Simulation summary

tetragonal Rb₂MnPdCl₆ (P4/mmm) / r2SCAN+U+rVV10 / heat of formation: -1.62 eV per atom
triclinic LiMn(SO₄)F (P-1) / r2SCAN / heat of formation: -2.08 eV per atom
trigonal Li₂AgLuCl₆ (P-31c) / r2SCAN / heat of formation: -1.97 eV per atom
orthorhombic Li₂MnGeO₄ (Pmn2₁) / r2SCAN / heat of formation: -2.10 eV per atom
orthorhombic Sr₉FeO₁₀ (Pmmm) / r2SCAN+U / heat of formation: -2.90 eV per atom
NaCl (R3m) / LDA / heat of formation: -1.88 eV per atom; vs experiment: NaCl (Fm-3m): formation enthalpy -411.2 kJ/mol (298 K, Kubaschewski thermochemical tables)
Ti2Ag (I4/mmm) / r2SCAN / heat of formation: -0.02 eV per atom
trigonal KLaMg₇As₆ (P312) / r2SCAN / heat of formation: -0.92 eV per atom